Computed values

Zr2NbMn8Al (space group P3m1); r²SCAN; density of states N(E) averaged over approximately E_F ± 0.4 eV: 0.941 states/eV per atom; spin polarization P close to the Fermi level: 23.97 %; highest spin moment of any atom: 2.305 μ_B
cadmium zinc telluride Cd2ZnTe3 (space group C2, #5); PET-MAD-S 1.6+D3(BJ) (machine-learned potential); formation enthalpy: -0.55 eV atom⁻¹
potassium manganese iron arsenide KMnFeAs2 (space group Cmme, #67); PBEsol; magnetic moment: 0.54 μB/atom
BAs (boron arsenide), (110) slab, roughly 14 Å in thickness, outermost As sites occupied by Sb; PBE; density of states N(E) averaged over approximately E_F ± 0.2 eV: 0.053 states/eV per atom
ordered Hf0.5Zr0.5H2 (space group C2/m, #12), (010) face, film thickness 5.3 Å; PBEsol; density of states N(E) averaged over approximately E_F ± 0.2 eV: 0.313 states/eV per atom
Zn2SSe (space group Cm), (010) surface, 3.9 Å film; PBEsol; surface energy γ: 0.37 J/m^2
2H-copper aluminum oxide (space group P63/mmc, #194), (11-20) face, film thickness 4.3 Å; WC; EA: 3.45 eV
Zn3InSe3S (space group P4/mmm, #123); PBEsol; density of states N(E) averaged over approximately E_F ± 0.4 eV: 0.124 states/eV per atom; max. Γ phonon freq. (computed cell): 264.2 cm⁻¹
ordered Ta0.75Nb0.25C (space group Cmmm, #65), P on the C site (next to 1 Nb and 5 Ta), substitution level 1/16; vdW-DF (remark: doubtful: it includes the strain energy of another functional's geometry); substitution energy: 2.02 eV
ordered Hf0.25Zr0.75N (space group Pm-3m, #221); PBE; mass per unit volume: 8.778 g cm⁻³; mean nearest-neighbour distance: 2.291 Å; length of lattice vector a: 4.581 Å; average bond length from Zr to its 6 closest atoms: 2.291 Å; average bond length from Hf to its 6 closest atoms: 2.291 Å
TiGeSi (space group C2/c, #15), (001) face, film thickness 10.7 Å; SevenNet-0 (machine-learned potential); surface energy γ: 1.07 J/m^2
barium silver tin sulfide BaAg2SnS4 (space group I222, #23), Fe on the Sn site, substitution level 1/4; r²SCAN; length of lattice vector a: 6.798 Å; cell length b: 7.158 Å; c-axis length: 8.099 Å; ⟨d_NN⟩ (dopant site, 4-fold coordination): 2.288 Å; relative change in volume per atom: -2.933 %
Fe-Co-Ni compound Fe2CoNi (space group Imm2, #44), (100) face, film thickness 3.7 Å; LDA; density of states N(E) averaged over approximately E_F ± 0.2 eV: 1.227 states/eV per atom; spin polarization P close to the Fermi level: -68.43 %; highest spin moment of any atom: 3.067 μ_B
ordered Na0.5Li0.5NbBr6 (space group Pc, #7), 2D sheet, 2 ML; PBE (remark: doubtful); EA: 5.21 eV
niobium tin sulfide NbSn3S8 (space group P-3m1, #164); vdW-DF-C09; lowest q = 0 optical phonon frequency ν_opt (minus sign if imaginary): -72.44 cm⁻¹
ZnI2 (zinc iodide), S on the I site in a sheet, substitution level 1/24; LDA (remark: doubtful: it includes the strain energy of another functional's geometry); substitution energy: 1.54 eV
Si4CGe3 (space group R3m); optB86b-vdW; density of states N(E) averaged over approximately E_F ± 0.4 eV: 0.099 states/eV per atom
Zn2CdHg3S3Te3 (space group Cm, #8); r²SCAN; volume per atom: 28.2 Å³ per atom
wurtzite InP (space group P63mc), (11-20) surface, 8.4 Å film; r2SCAN+D3(BJ)-ATM; EA: 3.73 eV [observed: InP (cubic, F-43m): electron affinity 4.4 eV]
ordered MoS1.5Se0.5 (space group Pm, #6), neutral S monovacancy (site 1 of 3), cell size N_atoms = 36; HSE06@PBE; calculated maximum bandgap in the neighbourhood of the Fermi energy: 0.959 eV; calculated occupied-unoccupied gap: 0.959 eV [observed: MoS1.5Se0.5 (alloy, P63/mmc): optical gap 1.79 eV (1 layer, photoluminescence)]
InVO3 (space group R32), F substituting for O (2-fold site), 16.7% F; PBE; length of lattice vector a: 5.452 Å; c-axis length: 14.16 Å; ⟨d_NN⟩ (dopant site, 2-fold coordination): 2.157 Å; relative change in volume per atom: 4.934 %
ordered InAs0.25P0.75 (space group P-43m, #215); r²SCAN; formation enthalpy: -0.38 eV atom⁻¹
K2NO8I (space group I-4m2, #119); PBE (remark: doubtful); formation enthalpy: -0.32 eV atom⁻¹
TiSiO4 (titanium orthosilicate) (space group Cmmm, #65), (010) face, film thickness 9.5 Å; r²SCAN (remark: doubtful: it includes the strain energy of another functional's geometry); surface energy γ: 1.40 J/m^2
Co-Ag-Sn compound Co4Ag5Sn3 (space group P3m1, #156); LDA (remark: doubtful: it includes the strain energy of another functional's geometry); formation enthalpy: 0.18 eV atom⁻¹
Au-Al compound AuAl (space group Pnma, #62), (001) face, film thickness 9.4 Å; LDA (remark: doubtful: it includes the strain energy of another functional's geometry); surface energy γ: 1.43 J/m^2
chalcopyrite silver gallium sulfide (space group I-42d, #122), (110) face, film thickness 6.1 Å; PET-MAD-S 1.6 (machine-learned potential); surface energy γ: 0.48 J/m^2
Ge2Sb2Se5 (space group P-3m1, #164), 2D sheet, 2 ML; HSE06@PBE; IP: 5.10 eV
barium tantalum oxide BaTaO3 (space group Pm-3m, #221); PBE; density of states N(E) averaged over approximately E_F ± 0.4 eV: 0.246 states/eV per atom
Sr2SbVO6 (space group Amm2); PET-OMat-S (machine-learned potential); K_0: 70 GPa
orthorhombic NiGe (space group Pnma); r²SCAN; volume per atom: 13.3 Å³ per atom [observed: volume 13.40 Å³/atom (diffraction)]
ordered Sn0.5Ge0.5Si2N4 (space group Pm, #6); PBEsol; length of lattice vector a: 7.755 Å; cell length b: 3.017 Å; c-axis length: 7.904 Å